DFT results

crystal & space group & system & theory & remark & result & measured \\
\hline
B7 F1 Mn3 O13 & R3c & T/K = 300 & r2SCAN+U & - & phonon thermal conductivity 9.4 W/(m·K); lattice thermal conductivity without isotope scattering 9.4 W/(m·K); phonon thermal conductivity κ$_{ph}$ in grains of size 100 nm 4.9 W/(m·K); lattice thermal diffusivity α$_L$ 4.0 mm²/s; C$_V$ 2.36 MJ/(m³ K); heat-capacity-weighted mean anharmonic linewidth relative to frequency (%) 0.88 & - \\
ordered CdTe$_{0.5}$Se$_{0.5}$ & R3m & T/K = 300 & r2SCAN+rVV10 & - & phonon thermal conductivity 3.4 W/(m·K); lattice thermal conductivity without isotope scattering 3.4 W/(m·K); phonon thermal conductivity κ$_{ph}$ in grains of size 100 nm 2.0 W/(m·K); lattice thermal diffusivity α$_L$ 2.6 mm²/s; C$_V$ 1.28 MJ/(m³ K); heat-capacity-weighted mean anharmonic linewidth relative to frequency (%) 3.3 & - \\
Ge3 S12 Sm4 & R3c & T/K = 300 & r²SCAN & - & lattice thermal conductivity along the a axis 0.41 W/(m·K); phonon thermal conductivity along b 0.41 W/(m·K); lattice part of the thermal conductivity along c 0.78 W/(m·K) & - \\
BaGa2GeSe6 & P1 & at 300 K & r2SCAN+rVV10 & - & phonon thermal conductivity 0.80 W/(m·K); lattice thermal conductivity without isotope scattering 0.82 W/(m·K); phonon thermal conductivity κ$_{ph}$ in grains of size 100 nm 0.67 W/(m·K); lattice thermal diffusivity α$_L$ 0.54 mm²/s; C$_V$ 1.48 MJ/(m³ K); heat-capacity-weighted mean anharmonic linewidth relative to frequency (%) 2.5 & BaGa2GeSe6 (R3): thermal conductivity = 0.63 W/(m K) (in the basal plane, 298 K) \\
Na6CoSe4 & P63mc & at 300 K & r²SCAN & - & phonon thermal conductivity 1.1 W/(m·K); lattice thermal conductivity without isotope scattering 1.1 W/(m·K); phonon thermal conductivity κ$_{ph}$ in grains of size 100 nm 0.87 W/(m·K); lattice thermal diffusivity α$_L$ 0.64 mm²/s; C$_V$ 1.65 MJ/(m³ K); heat-capacity-weighted mean anharmonic linewidth relative to frequency (%) 3.6 & - \\
F1 O4 P1 Zr1 & C2/c & T/K = 300 & r²SCAN & - & phonon thermal conductivity 4.8 W/(m·K); lattice thermal conductivity without isotope scattering 4.8 W/(m·K); phonon thermal conductivity κ$_{ph}$ in grains of size 100 nm 3.6 W/(m·K); lattice thermal diffusivity α$_L$ 2.3 mm²/s; C$_V$ 2.05 MJ/(m³ K); heat-capacity-weighted mean anharmonic linewidth relative to frequency (%) 2.3 & - \\
Nd1 O4 P1 & P2$_1$/c & T/K = 600 & r²SCAN & - & phonon thermal conductivity 2.1 W/(m·K); lattice thermal conductivity without isotope scattering 2.1 W/(m·K); phonon thermal conductivity κ$_{ph}$ in grains of size 100 nm 1.8 W/(m·K); lattice thermal diffusivity α$_L$ 0.71 mm²/s; C$_V$ 2.94 MJ/(m³ K); heat-capacity-weighted mean anharmonic linewidth relative to frequency (%) 3.5 & - \\
Ba1 Te3 & P$\bar{4}$2$_1$m & T/K = 300 & r2SCAN+rVV10 & - & lattice thermal conductivity along the a axis 0.77 W/(m·K); phonon thermal conductivity along b 0.77 W/(m·K); lattice part of the thermal conductivity along c 0.96 W/(m·K) & - \\
Al2 Cs3 F9 & P6$_3$/mmc & T/K = 300 & r²SCAN & - & phonon thermal conductivity 0.89 W/(m·K); lattice thermal conductivity without isotope scattering 0.89 W/(m·K); phonon thermal conductivity κ$_{ph}$ in grains of size 100 nm 0.78 W/(m·K); lattice thermal diffusivity α$_L$ 0.45 mm²/s; C$_V$ 1.97 MJ/(m³ K); heat-capacity-weighted mean anharmonic linewidth relative to frequency (%) 6.1 & - \\
Cr1 Hf3 Se8 & R$\bar{3}$m & T/K = 300 & r2SCAN+rVV10 & metallic, and in good metals electrons carry most of the heat; the lattice part leaves out scattering by electrons, so may be too high & lattice thermal conductivity along the a axis 7.4 W/(m·K); phonon thermal conductivity along b 7.4 W/(m·K); lattice part of the thermal conductivity along c 1.6 W/(m·K) & - \\
Ba1 F4 Ni1 & Cmc2$_1$ & T/K = 300 & r2SCAN+U & - & lattice thermal conductivity along the a axis 1.8 W/(m·K); phonon thermal conductivity along b 1.2 W/(m·K); lattice part of the thermal conductivity along c 1.6 W/(m·K) & - \\
Sr2LuIrO6 & P21/c & at 300 K & r²SCAN & - & phonon thermal conductivity 3.9 W/(m·K); lattice thermal conductivity without isotope scattering 3.9 W/(m·K); phonon thermal conductivity κ$_{ph}$ in grains of size 100 nm 2.9 W/(m·K); lattice thermal diffusivity α$_L$ 1.5 mm²/s; C$_V$ 2.55 MJ/(m³ K); heat-capacity-weighted mean anharmonic linewidth relative to frequency (%) 2.4 & - \\